{"compound": "delafossite CuInO₂", "method": "RPBE", "volume [Å³ per atom]": 14.9, "experimental value": "volume 13.60 Å³/atom (diffraction)"}
{"compound": "rock-salt TiC", "space_group": "Fm-3m", "system": "at 4 GPa", "method": "PET-OMat-S (machine-learned potential)", "volume [Å³ per atom]": 10.0, "experimental value": "TiC (Fm-3m) at ambient pressure: volume 10.13 Å³/atom (diffraction)"}
{"compound": "Al2 La1 Lu1 O6", "space_group": "I4̄2m, #121", "system": "at a pressure of 3 GPa", "method": "PBE", "volume [Å³ per atom]": 10.4}
{"compound": "hexagonal InN", "system": "+1.5% isotropic strain within the (0001) plane", "method": "LAK", "volume [Å³ per atom]": 16.5, "experimental value": "unstrained InN (P63mc): volume 15.39 Å³/atom (diffraction)"}
{"compound": "As5 Ga3 In2", "space_group": "I4̄m2, #119", "system": "under uniaxial strain of +2.25% in the [110] direction", "method": "MACE-MPA-0 (machine-learned potential)", "volume [Å³ per atom]": 26.3}
{"compound": "Bi1 Ge1 Sb3 Sn1 Te8", "space_group": "Pm, #6", "method": "PBEsol", "volume [Å³ per atom]": 30.1}
{"compound": "B2 MnPd", "method": "r2SCAN", "remark": "not the ground state", "volume [Å³ per atom]": 15.0, "experimental value": "volume 15.63 Å³/atom (diffraction)"}
{"compound": "zinc-blende AlP", "space_group": "F4̄3m, #216", "method": "LDA", "volume [Å³ per atom]": 20.2}
{"compound": "Cd1 Ni1 O4", "space_group": "Imma, #74", "method": "PBEsol", "volume [Å³ per atom]": 14.7}
{"compound": "Nb2 O6 W1", "space_group": "P4₂/mnm, #136", "method": "PET-OMat-S (machine-learned potential)", "volume [Å³ per atom]": 12.3}
{"compound": "rhombohedral Al₄C₃", "space_group": "R3̄m, #166", "system": "under uniaxial strain of +1% in the [0001] direction", "method": "PBE", "volume [Å³ per atom]": 11.8, "experimental value": "unstrained Al4C3 (R-3m): volume 11.42 Å³/atom (diffraction)"}
{"compound": "Al4 S1 Se1 Te2", "space_group": "P3, #143", "method": "PET-MAD-S 1.6+D3(BJ) (machine-learned potential)", "volume [Å³ per atom]": 27.2}
{"compound": "Hf1 O6 Pb2 Zr1", "space_group": "I4mm, #107", "system": "at a pressure of 5 GPa", "method": "MACE-MPA-0 (machine-learned potential)", "volume [Å³ per atom]": 14.4}
{"compound": "S2 Zr1", "space_group": "P2₁/c, #14", "system": "under uniaxial strain of +0.75% in the [001] direction", "method": "GFN1-xTB (tight binding)", "volume [Å³ per atom]": 21.2}
{"compound": "Ag1 Cl6 Cs2 Y1", "space_group": "Fm3̄m, #225", "method": "PET-OMAD-S (machine-learned potential)", "volume [Å³ per atom]": 29.5}
{"compound": "Al1 B2 Ga1 N4", "space_group": "P3m1, #156", "system": "-1.5% isotropic strain within the (0001) plane", "method": "PBEsol", "volume [Å³ per atom]": 8.1}